Calculated properties

At the PBE+D3(BJ) level, Mo2 S5 Te3 W2 (space group Cm, #8) (+0.75% isotropic strain within the (010) plane) shows a volume of 21.1 Å³ per atom.
According to rSCAN, Li2 Nb1 S6 Ta1 (space group R3, #146) (+2% biaxial strain in (0001), no Poisson relaxation) has a computed smallest direct gap of 1.252 eV.
According to rev-vdW-DF2, Pb1 S2 Zn1 (space group R$\bar{3}$m, #166) has a density of 5.488 g/cm³, a mean distance to the nearest neighbour of 2.510 Å, a lattice constant a of 3.929 Å, a lattice constant c of 45.73 Å and a mean distance from the S site to its first shell of neighbours of 2.962 Å.
At the CHGNet 0.3.0 (machine-learned potential) level, ZrCo2 (space group Fd-3m) (remark: without LO-TO splitting) shows a top optical phonon of 153 cm⁻¹.
According to rSCAN, Ba2 O6 Sn1 Ti1 (space group Fm$\bar{3}$m, #225) has a volume of 13.4 Å³ per atom.
According to PBE, CuCo2S4 (space group Fd-3m) has a lattice constant a of 9.478 Å, a density of 4.831 g/cm³ and a mean distance to the nearest neighbour of 2.255 Å. In experiments on it, a = 9.477 Å (cubic) and the density is 4.65 g/cm³ (carrollite (spinel)).
According to MACE-MPA-0 (machine-learned potential), rutile germanium dioxide (+1.6% isotropic strain within the (001) plane) has a lowest optical phonon at the zone centre (negative if imaginary) of 160.2 cm⁻¹.
According to PBEsol, Ca2 Ge4 Hf1 Mg2 Sc1 (space group Amm2, #38) (+1.6% biaxial strain in (001), no Poisson relaxation) has a mean distance to the nearest neighbour of 2.738 Å, a shortest distance from Ge to its first shell of neighbours of 2.469 Å and a longest distance from Ge to its first shell of neighbours of 3.071 Å.
According to PET-OMat-S (machine-learned potential), hcp hafnium has a bulk modulus of 106 GPa. Experiment gives it a bulk modulus of 110 GPa (hexagonal).
According to rev-vdW-DF2, Sc3GaN4 (space group Pm) has a volume of 12.9 Å³ per atom.
At the PBE level, O6 Pb2 Sn1 Ti1 (space group Pmm2, #25) (under +4.5% shear between [100] and [001]) shows a mean distance to the nearest neighbour of 2.032 Å, a shortest distance from Ti to its first shell of neighbours of 1.738 Å and a longest distance from Ti to its first shell of neighbours of 1.738 Å.
At the PBEsol level, Co3 Ru1 Si4 (space group R3, #146) shows a volume of 11.2 Å³ per atom.
At the LAK level, cubic perovskite LaNiO$_{3}$ shows a density of states within about 0.2 eV of the Fermi level of 0.238 states/eV per atom.
At the WC level, a sheet of CoBr$_{2}$ (cobalt(II) bromide) (uniaxial Δa/a$_{0}$ = +2.4% at fixed transverse dimensions, with a the shortest lattice vector) shows a net moment of 0.98 μB per atom.
According to PBEsol, ScAl3N4 (space group Pm-3m) has a computed band gap of 1.94 eV.
According to HSE06, Cl1 N1 Zn2 (space group P3m1, #156) has a computed smallest direct gap of 1.175 eV. Experimentally, Cl1 N1 Zn2 (Pna21) has a band gap of 3.21 eV.
According to PET-OMat-S (machine-learned potential), Hf1 Si8 Ti2 Zr1 (space group C222, #21) has an energy of formation of -0.50 eV per atom.
At the rigid-ion Morse (force field) level, MgZnO2 (space group R3m) (-1.5% biaxial strain in the (10-10) plane) shows a lowest optical phonon at the zone centre (negative if imaginary) of 105.0 cm⁻¹.
At the LDA level, BN (boron nitride) (space group Fmm2, #42) (+2.4% isotropic strain within the (010) plane) shows a volume of 9.0 Å³ per atom. As measured, unstrained BN (F-43m) has a volume of 5.91 Å³/atom (diffraction).
At the PBE+D3(BJ) level, Al2 In4 P3 Sb3 (space group Cm, #8) (-1.5% isotropic strain within the (001) plane) shows a computed smallest direct gap of 0.182 eV.
At the PBEsol level, Cu2 In1 O4 Sc1 (space group C2/m, #12) (+3% axial strain along [001] at fixed cross-section) (remark: doubtful) shows a static permittivity of 12.1.
At the PBE level, Cd3 Se2 Sn1 Te2 (space group Pmmm, #47) shows a density of states within about 0.2 eV of the Fermi level of 0.165 states/eV per atom.
At the MACE-MPA-0 (machine-learned potential) level, Ag7 Au1 Bi1 In1 (space group Pm, #6) (remark: without LO-TO splitting) shows a top optical phonon of 144 cm⁻¹.
At the GW (G₀W₀@PBE) level, Al1 As2 Ga2 P1 (space group P3m1, #156) (-0.75% isotropic strain within the (11$\bar{2}$0) plane) shows a computed band gap of 1.60 eV.
At the PBE+D3(BJ) level, In4As3P (space group P-43m) (remark: without LO-TO splitting) shows a top optical phonon of 295 cm⁻¹.
According to r2SCAN, Sr3NiIrO6 (space group R-3c) has a net moment of 0.27 μB per atom.
According to PBE, ordered In$_{0.75}$Ga$_{0.25}$N (space group C2/m, #12) (-0.8% isotropic strain within the (001) plane) has a computed band gap of 0.36 eV.
At the optB88-vdW level, rock-salt magnesium sulfide shows a volume of 17.7 Å³ per atom. Measurements on it find a volume of 17.61 Å³/atom (diffraction).
According to MACE-MPA-0 (machine-learned potential), ordered Mg$_{0.75}$Zn$_{0.25}$Se (space group C2/m, #12) has a lowest optical phonon at the zone centre (negative if imaginary) of 59.59 cm⁻¹.
At the optB88-vdW level, B2 N1 P1 (space group R3m, #160) (+1.5% isotropic strain within the (0001) plane) shows an energy relative to the unstrained cell of 6.186 meV/atom and a mean in-plane stress, positive in tension of 7.197 GPa.
At the PBE0 level, Na3AgO3 (space group P42/mnm) (on the lattice of Na3CuO3) shows a computed smallest direct gap of 3.969 eV.
According to PBE, Ag1 Cl5 Li4 (space group R$\bar{3}$m, #166) has a computed smallest direct gap of 3.346 eV.